formula	space group	case	theory	remark	result	measured
NaCl-type CdTe	-	-	PBE	-	average volume per atom 28.8 Å3/atom	CdTe (F-43m): volume 34.01 Å³/atom (diffraction)
CuGaSeS	I212121	1 + 1 superlattice	BLYP	-	calculated band gap E_g 0.34 eV	CuGaSeS (I-42d): optical gap 1.92 eV (absorption)
InS	-	ultrathin sheet, 2L, θ = 0°, S-over-hollow registry	HSE06	-	calculated band gap E_g 2.22 eV	-
BiSbSeTe₂	-	ultrathin sheet	PBE+D3(BJ)	doubtful	ionization potential 5.08 eV	-
HfVSiGe	Pmm2, no. 25	-	rVV10	doubtful: it includes the strain energy of another functional's geometry	formation energy per atom -0.17 eV/atom	-
Cs₂Cd₂Br₃Cl₃	R3̄m, no. 166	m/n superlattice, m = 1, n = 1	TPSS	-	calculated band gap E_g 1.29 eV	-
MoSe2	-	sheet, two layers, parallel, Se over Mo	HSE06@PBE	doubtful	E_vac − E_CBM 3.63 eV	-
Al₂SbAs	P4̄m2, no. 115	m/n superlattice, m = 2, n = 2	PBE	-	harmonic mean of the directional hole effective masses 0.186 mₑ	-